DFT results

[RPBE] fcc cobalt: C12 = 153.9 GPa, C44 = 131.9 GPa, maximum atom-resolved spin moment = 1.801 μ_B, Poisson's ratio (Voigt–Reuss–Hill average) = 0.290, longitudinal wave speed cL in a polycrystal = 6.022 km/s, vt (polycrystal) = 3.275 km/s [lab value: C12 160 GPa (298 K), C44 92 GPa (298 K), Poisson's ratio 0.337 (β (fcc), 298 K); Co (P63/mmc): transverse speed of sound 3.049 km/s (298 K); Co (cubic close-packed (fcc), nanocrystalline, Fm-3m): ordered moment 1.8 μB (film, 21.6 nm, for Co, 300 K, SQUID magnetometry); Co (hcp, P63/mmc): longitudinal speed of sound 5798 m/s (polycrystal)]
[GGA-PBEsol] fcc nickel: C12 = 185.5 GPa, C44 = 150.7 GPa, maximum atom-resolved spin moment = 0.676 μ_B [lab value: C12 150 GPa (fcc, single crystal), C44 123 GPa (single crystal, mean of published measurements), ordered moment 0.6 μB (fcc, for Ni, 0 K, neutron diffraction)]
[GGA-PBE] PdMn2 in P-3m1 (remark: not the ground state): C12 = 54.78 GPa, C13 = 37.71 GPa, C33 = 212.3 GPa, C44 = 45.12 GPa, maximum atom-resolved spin moment = 3.453 μ_B, Poisson's ratio (Voigt–Reuss–Hill average) = 0.262
[GGA-PBE] bcc iron: C12 = 152.1 GPa, C44 = 97.56 GPa, maximum atom-resolved spin moment = 2.162 μ_B, Poisson's ratio (Voigt–Reuss–Hill average) = 0.313, longitudinal wave speed cL in a polycrystal = 6.139 km/s, vt (polycrystal) = 3.201 km/s [lab value: C12 134.6 GPa (α, bcc, single crystal, 300 K), C44 121.9 GPa (extrapolated to 0 K, ultrasonic), ordered moment 2.2 μB (bcc, for Fe, 0 K, neutron diffraction), Poisson's ratio 0.29 (Armco iron), longitudinal speed of sound 6 km/s, transverse speed of sound 3224 m/s (293 K, soft iron)]